Computed values

With r²SCAN, we obtain for LuPd2Sn (Fm-3m) a ρ(300 K) of 42.2 uOhm cm. Experimentally, it has a resistivity of 64.4 μΩ cm (polycrystal, 300 K, ac van der Pauw four-probe).

Calculations on WPd6Zn (P4/mmm, tetragonal) with PBEsol yield a ρ(300 K) of 42.7 uOhm cm.

With r²SCAN, we obtain for LaPtGe (P63/mmc) (remark: doubtful) a ρ(300 K) of 108.3 uOhm cm.

With r²SCAN, we obtain for PtPd2 (P-3m1, trigonal) a ρ(300 K) of 10.4 uOhm cm.

Calculations on Y3AgZn3Si2 (P-62m, hexagonal) with r²SCAN yield a ρ(300 K) of 36.7 uOhm cm.

With r²SCAN, we obtain for Ta2WCN2 (Pm, monoclinic) (on the lattice of Ta2NbCN2) a ρ(300 K) of 17.5 uOhm cm.

Calculations on Ir2In3 (P-3m1, trigonal) with PBEsol yield a ρ(300 K) of 17.5 uOhm cm.

With PBEsol, we obtain for CrB-type scandium monosilicide (Cmcm, orthorhombic) a ρ(300 K) of 17.2 uOhm cm. In experiments on it, the resistivity is 30 μΩ cm (293 K).